{"compound": "Co₄Hf₃V", "space_group": "Im3̄m", "method": "PET-OMat-S (machine-learned potential)", "bulk modulus [GPa]": 148}
{"compound": "InGeSb", "space_group": "Cm", "method": "DFT (PBEsol)", "lowest optical phonon at the zone centre (negative if imaginary) [cm⁻¹]": 54.06}
{"compound": "MgLaPd2", "space_group": "P4/mmm", "method": "WC", "mean Fermi velocity [10⁵ m/s]": 5.118}
{"compound": "NbW₅Ta₂", "space_group": "I4/mmm", "method": "DFT (PBEsol)", "bulk modulus [GPa]": 277}
{"compound": "1T-titanium(IV) telluride", "method": "r2SCAN+D3(BJ)", "density of states within about 0.2 eV of the Fermi level [states/eV per atom]": 0.428, "mean Fermi velocity [10⁵ m/s]": 3.995}
{"compound": "CoPt₂Cu", "space_group": "C2/m", "method": "HSE12", "theoretical band gap [eV]": 0.00}
{"compound": "LaTaO4", "space_group": "I41/a", "method": "HSE06 hybrid DFT", "lattice constant a [Å]": 5.403, "lattice constant c [Å]": 11.61, "density [g/cm³]": 7.526, "mean distance to the nearest neighbour [Å]": 1.972, "shortest distance from Ta to its first shell of neighbours [Å]": 1.865, "longest distance from Ta to its first shell of neighbours [Å]": 1.865}
{"compound": "tetragonal magnesium dihydride", "method": "r2SCAN meta-GGA", "remark": "doubtful", "mean linear thermal expansion coefficient at 300 K [10⁻⁶/K]": 4.970, "thermal expansion coefficient across the c axis at 300 K [10⁻⁶/K]": 3.771, "thermal expansion coefficient along the c axis at 300 K [10⁻⁶/K]": 7.367, "mean Grüneisen parameter at 300 K": 0.415}
{"compound": "Mg₂GeSiN₄", "space_group": "I4̄", "method": "r2SCAN meta-GGA", "static permittivity": 8.6}
{"compound": "cadmium carbodiimide", "space_group": "R3̄m", "method": "r2SCAN meta-GGA", "mean electronic relative permittivity": 4.143, "long-wavelength refractive index (mean over directions)": 2.035, "birefringence (extraordinary less ordinary index)": 0.648}
{"compound": "ZnRhCuSi", "space_group": "F4̄3m", "method": "HSE06 hybrid DFT", "density of states within about 0.2 eV of the Fermi level [states/eV per atom]": 0.311, "mean Fermi velocity [10⁵ m/s]": 9.809}
{"compound": "wurtzite magnesium telluride", "system": "under biaxial strain of +1.5% in the (0001) plane", "method": "B1WC", "volume [Å³/atom]": 33.6, "expt.": "unstrained MgTe (P63mc): volume 33.00 Å³/atom (diffraction)"}
{"compound": "rock-salt InAs", "space_group": "Fm-3m", "method": "HSE06 hybrid DFT", "theoretical band gap [eV]": 0.00, "expt.": "InAs (zinc blende, F-43m): band gap 0.42 eV"}
{"compound": "AlGa₂PAs₂", "space_group": "I4̄m2", "system": "ε_[100] = +2%, uniaxial", "method": "DFT-LDA", "volume [Å³/atom]": 21.6}
{"compound": "iron monoboride", "space_group": "Cmcm", "system": "under +6.75% shear between [100] and [001]", "method": "HSE06 hybrid DFT", "remark": "doubtful: the cells may be in different spin or electronic states, so their differences needn't come from the stated change; without LO-TO splitting", "top optical phonon [cm-1]": 907}
{"compound": "LiSi₂As₃", "space_group": "Imm2", "method": "r2SCAN-L", "energy of formation [eV/atom]": -0.23}